Computed values

The (010) surface of La2InGe in Amm2 (4.6 Å film) was studied in HSEsol, where its computed band gap equals 0.00 eV.

the (010) V2CuGa surface in P2_1/m (9.4-Å-thick slab) was studied in HISS, where its computed band gap equals 0.00 eV.

In experiments on bulk Sn (Fd-3m), the band gap is 0 eV (at an unstated temperature). the (11-20) hcp tin surface in P6_3/mmc (8.4-Å-thick slab) was studied in HSE06, where its computed band gap equals 0.00 eV.

Fe3Co2 in I4/mmm was studied in r2SCAN, where its computed band gap equals 0.00 eV.

the (11-20) SrCrF6 surface in R-3m (10.7-Å-thick slab) was studied in HSE06 (remark: doubtful), where its computed band gap equals 2.35 eV.

Ca5Mg in P-6m2 was studied in r2SCAN, where its computed band gap equals 0.00 eV.

Within r2SCAN, the (11-20) VTa2NbC4 surface in R3m (7.7-Å-thick slab) is found to have a computed band gap of 0.00 eV.

Within HISS, the (010) surface of Ba2TiS3Se in Immm (4.9 Å film) is found to have a computed band gap of 2.47 eV.

Within HISS, a (100) film of MgHf2Ni2 (about 7 Å thick (on the ordered crystal's own axes), with Ti for the outermost Hf) is found to have a computed band gap of 0.00 eV.

Experimentally, GaP (P63mc) has a band gap of 2.19 eV (nanostructure, film, 10 K, photoluminescence excitation). Within GLLB-SC, the (11-20) 2H-gallium(III) phosphide surface (3.8-Å-thick slab) is found to have a computed band gap of 3.44 eV.

Experimentally, bulk Lu2Si2O7 (C2/m) has an optical gap of 7.15 eV (10 K, exciton peak in synchrotron VUV luminescence excitation). Within HISS, the (010) surface plane of Lu2Si2O7 (lutetium pyrosilicate) in P2_1/c (5.3-Å-thick slab) is found to have a computed band gap of 5.94 eV.

Within evGW0@r2SCAN, hexagonal barium bromide is found to have a computed band gap of 6.07 eV.

Within HSE06, the (100) NbRhPtCu surface in I-4m2 (3.9-Å-thick slab) is found to have a computed band gap of 0.00 eV.

CsRbMgCrH6 in P3m1 was studied in r2SCANh, where its computed band gap equals 1.60 eV.

The (100) surface of CuBiO3 in Pnma (6.6 Å film) was studied in PBEsol+DMFT, where its computed band gap equals 0.00 eV.

Within r2SCAN, the (10-11) Co7Pt6 surface in R-3m (4.0-Å-thick slab) is found to have a computed band gap of 0.00 eV.